Calculated properties

crystal & symmetry & system & method & remark & result & experiment \\
\hline
ordered NaAl0.5In0.5Si2O6 & C2 & strontium substitutional on sodium (Sr_{Na}) (site 2 of 2), on 1 of 4 sublattice sites & PBE & - & substitution energy 0.29 eV & - \\
CdCl2 & R-3m & nanosheet, layer count 2 & PBE+D3(BJ) & - & electron affinity χ 4.23 eV & - \\
MgNiO2 & R-3m & - & PBEsol & - & maximum site-projected spin moment 1.541 μB & - \\
TiNbMo2(010) surface & Imm2 & film 8.8 angstroms in thickness & PBE & - & electron work function 4.43 eV & - \\
ordered W0.5Mo0.5STe & P-6m2 & neutral molybdenum antisite on the tellurium site (Mo_{Te}), -1.6% biaxial epitaxial strain on (0001) (ordered-phase indexing), 24-atom simulation cell & HSE06 & doubtful: the moment doesn't fit the electron count, so bands are partly filled on this k-mesh & theoretical widest gap in the density of states around E_F 0.269 eV; theoretical gap between the highest occupied and lowest unoccupied levels 0.000 eV; total magnetic moment per cell 0.502 μB; maximum site-projected spin moment 0.464 μB & - \\
ordered AlP0.25As0.75 & Pmm2 & neutral phosphorus antisite on the aluminum site (P_{Al}) (next to 4 As), relative to the pure elements, supercell of 32 atoms & PBE & - & formation energy E_f 2.63 eV & - \\
ordered KSnAs0.5Sb0.5(11-20) surface & P3m1 & film 8.7 angstroms in thickness & PBE0@PBE & - & theoretical band gap 1.73 eV & - \\
PbF4 & I4/mmm & neutral missing lead atom (v_{Pb}), 25-atom simulation cell & PBE+D3(BJ) & - & total magnetic moment per cell 4 μB; maximum site-projected spin moment 0.966 μB & - \\
ordered NbSTe0.5Se0.5 & - & nanosheet & PBE & doubtful & density of states within about 0.4 eV of the Fermi energy 0.687 states/eV per atom & - \\
TaVO5(010) surface & P21/m & film 7.4 angstroms in thickness & HSE06 & - & theoretical lowest direct bandgap 3.193 eV & - \\
AlB2-type NbB2 & - & carbon substitutional on boron (C_{B}), doped with 25% carbon and biaxially strained by +1.2% in the (0001) plane & r²SCAN & - & density of states within about 0.4 eV of the Fermi energy 0.381 states/eV per atom & - \\
Na2Au3(100) surface & Immm & film 9.5 angstroms in thickness & LDA & - & theoretical band gap 0.00 eV & - \\
ordered Mg0.5Zn0.5O(11-20) surface & R3m & film 6.5 angstroms in thickness & PBE & - & valence band maximum below the vacuum level 5.58 eV & - \\
ordered Hf0.25Zr0.75(0001) surface & P63/mmc & film 10.2 angstroms in thickness & PBE & - & density of states within about 0.2 eV of the Fermi energy 1.520 states/eV per atom & - \\
Cd3PbSe4 & Pm-3m & - & optB88-vdW & - & bulk modulus K 55 GPa & - \\
ordered TaS0.5Se1.5 & P3m1 & - & PBE+D3(BJ) & doubtful & density of states within about 0.4 eV of the Fermi energy 0.637 states/eV per atom & - \\
ordered GaSb0.25As0.75 & P-43m & - & PET-OMat-S (machine-learned potential) & - & Γ-point frequency of the computational cell's topmost phonon branch 239.6 cm^-1; energy of mixing ΔE_mix (reference states: GaAs and GaSb, both in space group F-43m) 22.62 meV/atom & - \\
ordered CdTe0.375Se0.625 & Cm & - & bond-order (force field) & - & energy of mixing ΔE_mix (reference states: CdTe and CdSe, both in space group P63mc) 5.724 meV/atom & - \\
ordered Ge0.3125Si0.6875 & Pm & neutral missing germanium atom (v_{Ge}) (site 4 of 5), 32-atom host supercell, Ge-rich regime & PBE & doubtful: the cell, or its vacuum, may be too small for this result & formation energy E_f 2.26 eV & - \\
rock-salt ZnO & Fm-3m & (110) surface, 6.0 Å film & PBEsol & - & electron affinity χ 5.22 eV & ZnO (hexagonal, P63mc): electron affinity = 4.57 eV \\
ordered Cd0.25Zn0.75O & P3m1 & - & LDA & doubtful: the gap is so narrow that the bands may be crossed or inverted & theoretical lowest direct bandgap 0.064 eV & Cd0.25Zn0.75O (alloy, P63mc): band gap = 2.46 eV (film, near-band-edge luminescence) \\
GeSi2N4 & P21/m & O substituting for N (site 3 of 4), 1 in 16 & PBEsol & - & substitution energy -0.02 eV & - \\
ordered Hf0.5Zr0.5SnSe4 & C2/m & - & PBE & - & average distance between Zr and its 6 nearest neighbours 2.719 angstrom; average distance between Hf and its 6 nearest neighbours 2.696 angstrom & - \\
LiInO2 & I41/amd & (110) surface, 7.7 Å film & TPSS & doubtful: it includes the strain energy of another functional's geometry & surface energy σ 1.49 J/m2 & - \\
Ti3Al2N5 & C2/m & - & PET-OMat-S (machine-learned potential) & - & formation energy -1.48 eV per atom & - \\
MnFePdNi5 & Amm2 & - & PBE & - & density of states within about 0.4 eV of the Fermi energy 0.806 states/eV per atom; spin polarisation near the Fermi level -32.92 %; maximum site-projected spin moment 3.452 μB & - \\
ordered Bi2Te1.5S1.5 & - & nanosheet & HSE06 & - & electron affinity χ 4.96 eV & - \\
Pb3SSeTe(100) surface & I4mm & film 8.7 angstroms in thickness & PET-OMat-S (machine-learned potential) & - & surface energy σ 0.17 J/m2 & - \\
CsRbZrCl6 & F-43m & neutral Cs vacancy, 36-atom cell, from the pure elements & PBE & - & formation energy E_f 5.48 eV & - \\
zinc-blende CdTe(110) surface & F-43m & film 9.1 angstroms in thickness & LDA & - & mean nearest-neighbour distance 2.741 angstrom; height difference between the highest and lowest nuclei in the film 7.309 angstrom; min. internuclear distance 2.734 angstrom & - \\
BaSrGa8 & C2/m & - & PBE & - & formation energy -0.42 eV per atom & - \\
ordered Sn0.0625Ge0.0625Si0.875 & Cm & - & PBE & doubtful: it includes the strain energy of another functional's geometry & energy of mixing ΔE_mix (reference states: GeSi7 and SnSi7, both in space group C2/m) 2.616 meV/atom & - \\